DFT results

| Formula | Space group | Method | Result | expt. |
|---|---|---|---|---|
| ThUOs6B2 | No. 225 | DFT (r2SCAN) | largest atomic moment 1.20 μB; magnetisation 0.04 T; size of the spin polarisation at Fermi level 39 %; lead of parallel spins over the best other order 58 meV per magnetic atom | - |
| BaSrTc2O6 | Fm-3m | hybrid DFT (HSE06) | largest atomic moment 1.60 μB; magnetisation 0.00 T; lead of parallel spins over the best other order -390 meV per magnetic atom | - |
| LiLa2RuO6 | No. 148 | r2SCAN+rVV10 | largest atomic moment 1.54 μB; magnetisation 0.00 T; lead of parallel spins over the best other order -29.5 meV per magnetic atom | LiLa2RuO6 (P21/c): ordered moment 2.2 μB (powder, for Ru, neutron diffraction) |
| RbCoI4 | No. 2 | r2SCAN+U+rVV10 | largest atomic moment 2.56 μB; magnetisation 0.00 T | - |